First-principles data

PET-MAD-S 1.6 (machine-learned potential) run on In₃BiSe (100) surface (space group P2₁/m, #11), 13.0 Å thin film finished: surface energy = 0.49 J m-2
PBEsol run on stannite Cu₂CdSiTe₄, Cd-site Ru (Ru_Cd), on 1 of 4 sublattice sites finished: theoretical energy of the lowest unoccupied state relative to the highest occupied state = 0.000 eV
HSE06 run on Sc₆PtSe₂ (space group P-62m, #189), neutral Sc vacancy (V_Sc) (11-fold site), 27-atom supercell, referenced to the pure elements (remark: doubtful: it includes the strain energy of another functional's geometry) finished: formation energy E_f = 0.79 eV
r2SCAN run on Rh₈Sn (001) surface (space group I4/mmm, #139), 3.8 Å thin film finished: electron work function = 5.02 eV
r2SCAN run on CsPbI₂Br (space group Cmc2₁, #36) finished: volume per atom = 44.0 A^3/atom [observed: CsPbI2Br (P21/m): volume = 48.16 Å³/atom (295 K, diffraction)]
r2SCAN run on Hg2MgZnSe4 (space group I-4) finished: bulk modulus K = 53 GPa
MS-B86bl run on Zr₂Ta₂MoC₅ (space group C2/m, #12) finished: electronic density of states near the Fermi level (within about 0.4 eV) = 0.283 states/eV per atom
PBEsol run on B27-TiB, B-site Al (Al_B), on 1 of 16 sublattice sites finished: electronic density of states near the Fermi level (within about 0.4 eV) = 0.543 states/eV per atom
HSE06 run on Mg2Pt4AlSi3 (space group P-4m2), neutral Pt-on-Si antisite (8-fold site), 40-atom cell, from the pure elements (remark: doubtful: it includes the strain energy of another functional's geometry) finished: formation energy E_f = -1.43 eV
r2SCAN+D3(BJ)-ATM run on InGa3Al2As6 (space group C2), (100) surface, 18.2 Å film finished: ionization potential (IP) = 5.31 eV
r2SCAN run on KLiAgVO₄ (space group I-4, #82) finished: CBM effective mass = 2.42 m_e
PBEsol run on ordered GeS₀.₅Te₀.₅ (space group Cc, #9) finished: unit-cell parameter a = 8.436 Å, b-axis lattice constant = 7.967 Å, cell length c = 6.901 Å